When ordered Hf₀.₂₅Ti₀.₇₅Si in Pmmm (at a pressure of 7.5 GPa) is calculated with r²SCAN, the cell volume per atom is 14.4 Å³/atom.

We ran PBE+D3 on alpha-AlAgO₂ and found that its cell volume per atom is 11.1 Å³/atom. Experimentally, AlAgO2 (P63/mmc) has a volume of 11.09 Å³/atom (diffraction).

When AuSr₂N in Cmcm is calculated with r²SCAN, the cell volume per atom is 23.6 Å³/atom. In experiments on AuSr2N (Cmcm), the volume is 23.61 Å³/atom (diffraction).

We ran GGA-PBE on Co₂Sm₂DyP₂ in Pbcm and found that its cell volume per atom is 18.6 Å³/atom.

When SnPb₄S₃Te₂ in I4mm is calculated with PET-MAD-S 1.6 (machine-learned potential), the cell volume per atom is 30.0 Å³/atom.

We ran r²SCAN on Zn₂CdMgS₄ in P3m1 (P3m1 atomic arrangement with 40% mixed pairs) and found that its cell volume per atom is 21.7 Å³/atom.

We ran GGA-PBE on CuLiNa₆S₄ in C2/m and found that its cell volume per atom is 23.1 Å³/atom.

We ran PET-OMAD-S (machine-learned potential) on orthorhombic ZnCl₂ ([010] axis strained uniaxially by -2.4%) and found that its cell volume per atom is 25.2 Å³/atom. In the lab, unstrained ZnCl2 (P21/c) shows a volume of 25.10 Å³/atom (diffraction).